Calculated properties

[MS2] TaHfSi (space group Ima2): D(E) averaged from about 0.2 eV below to about 0.2 eV above E_F = 0.520 states/eV per atom, relative energy vs. the P4/nmm polymorph = 6.30 meV/atom
[rVV10] SnSTe (space group P6₃mc), ε_[1-100] = +1%, uniaxial: volume per atom = 27.8 A^3/atom
[GFN1-xTB (tight binding)] Zr3S2Se4 (space group P-3m1), -2% biaxial strain in the (0001) plane (remark: doubtful: it relaxed to a cell whose proportions differ from the given one's by over 8%): E_strained − E_unstrained = 6.038 meV/atom, half-trace of the in-plane stress tensor (compression negative) = -2.127 GPa
[revTPSS] GaSeS (space group Pmna) (remark: doubtful: it includes the strain energy of another functional's geometry): formation enthalpy = -0.48 eV/atom
[r²SCAN+rVV10] TaAl2F8 (space group C2/m) (remark: doubtful: two programs disagree under rVV10): unit-cell edge length a = 12.38 Å
[HISS] In3AlP3Sb (space group R3m), +3.38% shear strain between [0001] and [11-20]: theoretical band-gap energy = 0.56 eV
[HSE06] NiPdW (space group Cmcm): volume per atom = 13.4 A^3/atom
[HSE06] Ga5PAs4 (space group I-4m2), +1.6% biaxial strain in the (001) plane, other dimensions held: lowest optical-branch frequency at the BZ center (negative for an imaginary mode) = 65.43 cm-1
[MACE-MPA-0 (machine-learned potential)] ZnHf₄O₂S (space group P-6m2) (remark: without LO-TO splitting): ω_max(Γ) = 317 cm-1
[r2SCAN] B1 AlN, at p = 10 GPa: unit-cell edge length a = 3.989 Å, density ρ = 4.290 g/cm3, mean nearest-neighbour distance = 1.994 Å, shortest Al–neighbor distance in the first coordination shell = 1.994 Å, maximum first-shell bond length around aluminum = 1.994 Å, volumetric change = -3.308 %; vs measured: AlN (phase not stated) at ambient pressure: density 3.26 g/cm³ (298 K, hexagonal); AlN (rock-salt (B1), Fm-3m) at ambient pressure: a = 4.045 Å (X-ray powder diffraction)
[r2SCAN] GaAsO₄ (space group C222₁): volume per atom = 14.8 A^3/atom; vs measured: GaAsO4 (P3121): volume 13.61 Å³/atom (173 K, diffraction)
[MS0] Rb₃FrTeSe (space group I2₁2₁2₁): formation enthalpy = -1.12 eV/atom